DFT results

Ga₅AlP₆ (gallium aluminum phosphide) in P3m1, #156, +2.25% shear, axes [0001] and [11̄00] by DFT-PBEsol -> calculated min. direct gap 1.610 eV
BAl₂N₃ in P6₃mc, #186 by DFT-PBEsol -> low-frequency dielectric constant 11.0
Ga₂SbP₂As in Imm2, #44 by PET-OMat-S (machine-learned potential) -> frequency of the lowest Γ-point optical mode (negative values denote imaginary frequencies) 61.13 cm⁻¹
Ti₂CN in P3̄m1, #164, +0.75% [0001] uniaxial strain by DFT-PBEsol -> electronic DOS in a window of about ±0.2 eV centered on the Fermi energy 0.423 states/eV per atom, Fermi-surface average of vF 3.721 10⁵ m/s
SnSSe in P3̄m1, #164, -1.6% (0001) biaxial strain by PBE0@PBE -> calculated min. direct gap 2.521 eV
MgY₂Te₄ (magnesium yttrium telluride) in P6̄m2, #187, -1% (0001) biaxial strain by MACE-MPA-0 (machine-learned potential) -> cell volume per atom 40.4 A^3/atom
CsMnAlF₆ (cesium manganese aluminum fluoride) in Imma, #74 by PBE+U -> magnetic moment 0.00 μB/atom
In2AlSb3 in P3m1 by WC -> calculated band gap 0.15 eV
dicobalt silicide (Co₂Si) in P6₃/mmc, #194 by DFT (LDA) -> crystal density 8.002 g/cm³, mean NN distance 2.269 Å, a 3.820 Å, lattice parameter c 4.793 Å, mean first-shell distance ⟨R⟩ for the Co site 2.455 Å; vs expt.: Co2Si (orthorhombic, Pnma): density 7.43 g/cm³
L21-TiNi₂Al by DFT-PBEsol -> a 5.828 Å, crystal density 6.449 g/cm³, mean NN distance 2.524 Å; vs expt.: a = 5.85 Å (L2_1 (Heusler)), density 6.38 g/cm³ (DO3)
Ga₃Al₃As₅Sb in Cm, #8 by MACE-MPA-0+D3(BJ) (machine-learned potential) -> incompressibility 75 GPa
Ga3Al in I4/mmm, at 8 GPa by DFT-PBE (remark: without LO-TO splitting) -> ω_max(Γ) 244 cm⁻¹
WMoS2Te2, sheet, +4% biaxial strain in its plane by DFT-PBE (remark: doubtful) -> electron work function 5.08 eV
In3AlSbAs3 in P3m1 by DFT-PBEsol (remark: without LO-TO splitting) -> ω_max(Γ) 298 cm⁻¹
tungsten triselenide (WSe₃) in P4̄2₁m, #113 by DFT-PBE (remark: without LO-TO splitting) -> ω_max(Γ) 345 cm⁻¹
Ge4P2BrCl, sheet by DFT (r2SCAN) (remark: doubtful) -> CBM depth below vacuum 4.18 eV
Ge₂SbGaTe₅ in P3m1, #156, -0.75% (0001) biaxial strain by rev-vdW-DF2 -> a 4.163 Å, lattice parameter c 16.91 Å, crystal density 6.377 g/cm³, mean NN distance 2.920 Å, distance from antimony to the closest atom in its first coordination shell 2.997 Å, longest Sb–neighbour distance in the first coordination sphere 3.179 Å
hexagonal lanthanum oxysulphide, -1.2% (112̄0) biaxial strain by DFT (LDA) -> average in-plane stress (σxx + σyy)/2 (tensile > 0) -2.251 GPa
intermetallic Co₃Pd in Imm2, #44, -2.4% (010) biaxial strain by DFT-PBEsol -> longest Pd–neighbour distance in the first coordination sphere 2.562 Å, out-of-plane strain ε⊥ for the (010) orientation 1.498 %
ordered W₀.₅Mo₀.₅S₂, ultrathin sheet, uniaxial ε = +0.75% along the shortest lattice translation by hybrid DFT (HSE06) -> IP 6.26 eV
NbVO₅ (niobium vanadium oxide) in Cm, #8, -2.4% (001) biaxial strain by DFT-PBEsol -> a 12.01 Å, b lattice parameter 3.612 Å, lattice parameter c 4.095 Å, crystal density 4.187 g/cm³, mean NN distance 1.752 Å, distance from niobium to the closest atom in its first coordination shell 1.764 Å
PtAs2 in P-3m1, started as C2/m by rev-vdW-DF2 -> electronic DOS in a window of about ±0.4 eV centered on the Fermi energy 0.487 states/eV per atom, ΔE relative to the pyrite structure 312.5 meV per atom
VNbO4 in I-4m2 by DFT (r2SCAN) (remark: doubtful: it includes the strain energy of another functional's geometry) -> energy relative to the P21/c phase 40.80 meV per atom
TaSnS4, sheet, on the lattice of TaSnSe4 by DFT-PBEsol -> electronic DOS in a window of about ±0.2 eV centered on the Fermi energy 0.408 states/eV per atom
rock-salt SrTe in Fm-3m, +0.8% biaxial strain in the (001) plane by HSE06@PBE -> calculated band gap 2.42 eV; vs expt.: unstrained SrTe (Fm-3m): smallest direct gap 3.6 eV (optical spectroscopy)
KIn₂CP in P4mm, #99 by LAK (remark: doubtful: the gap is so narrow that the bands may be crossed or inverted) -> calculated min. direct gap 0.678 eV
sinoite (disilicon dinitride oxide), -4.5% biaxial strain parallel to (010), zero out-of-plane strain by PBE0@PBE -> calculated min. direct gap 8.199 eV
indium(II) sulfide (InS) in C2/m, #12, -0.5% (001) biaxial strain by r²SCAN+rVV10 -> cell volume per atom 23.5 A^3/atom; vs expt.: unstrained InS (Pnnm): volume 23.29 Å³/atom (diffraction)
intermetallic TaRuRhCo in Pmmm, #47 by DFT-PBE -> cell volume per atom 13.9 A^3/atom
SnHfO₄ (tin hafnium oxide) in Cmmm, #65 by revPBE -> cell volume per atom 13.0 A^3/atom
GaAlNP in P3m1, at 1.5 GPa by PBE+D3 -> calculated band gap 0.00 eV
ordered W₀.₂₅Mo₀.₇₅O₂ in Cmmm, #65, in the WRu₃O₈ lattice by DFT-PBE -> electronic DOS in a window of about ±0.4 eV centered on the Fermi energy 0.457 states/eV per atom